Within r2SCAN+rVV10, rhombohedral Ga4PbSi (gallium lead silicide) (R3m) is found to have a computed Eg of 0.00 eV.
A sheet of SnScSbSe4 was studied in LDA (VWN), where its computed Eg equals 0.84 eV.
MgHgS2 (P-4m2) was studied in DFT (r2SCAN), where its computed Eg equals 1.51 eV.
monoclinic Cu2InAlO4 (copper indium aluminum oxide) (C2/m) (-0.8% strain applied along the [010] axis) was studied in GLLB-SC, where its computed Eg equals 2.35 eV.
gamma-GaSe (R3m) (+2.4% biaxial strain in the (0001) plane) was studied in rev-vdW-DF2 (remark: doubtful: the gap is so narrow that the bands may be crossed or inverted), where its computed Eg equals 0.13 eV. As measured, unstrained GaSe (R3m) has a band gap of 2.0 eV.
Within TPSS, cubic Co9S8 (cobalt sulfide) (Fm-3m) (under biaxial strain of +2% in the (001) plane) is found to have a computed Eg of 0.00 eV. Measurements on unstrained Co9S8 (Fm-3m) find a band gap of 0 eV (metallic, no gap).
CuCdSe2 (R3m) was studied in r2SCAN+rVV10, where its computed Eg equals 0.00 eV.
orthorhombic KNa2Cl3 (potassium sodium chloride) (Immm) was studied in DFT (LDA), where its computed Eg equals 4.88 eV.
tetragonal Cu2BaS2 was studied in GW (G0W0@PBE), where its computed Eg equals 0.91 eV. Experiment gives Cu2BaS2 (α, Pnma) a band gap of 2.3 eV.
21R-SiC (R3m) (+0.75% strain applied along the [0001] axis) was studied in PBE+D3(BJ), where its computed Eg equals 1.82 eV. When unstrained SiC (21R, R3m) is measured, the band gap is 2.86 eV (4.2 K, indirect, exciton gap (exciton binding energy not added)).
Within DFT-PBEsol, monoclinic Sc2Si2O7 (P21/m) is found to have a computed Eg of 4.64 eV.
Within LDA+U, orthorhombic TiHfSrBaO6 (Pmm2) is found to have a computed Eg of 2.73 eV.
Within HSE06@PBE, monoclinic Mo2ZrO8 (C2/c) ((010) in-plane biaxial strain of +3%, no out-of-plane cell relaxation) is found to have a computed Eg of 4.50 eV.
TiMo2NbS8 (P3m1) (+2% biaxial strain in the (0001) plane, other dimensions held) was studied in vdW-DF-C09, where its computed Eg equals 0.00 eV.
Within GW (G0W0@PBE), monoclinic SnGe3Se3Te (Pm) is found to have a computed Eg of 0.51 eV.
Within DFT (LDA), ZrCrMnOs (I-4m2) (on the lattice of ZrMoMnOs) (remark: doubtful) is found to have a computed Eg of 0.00 eV.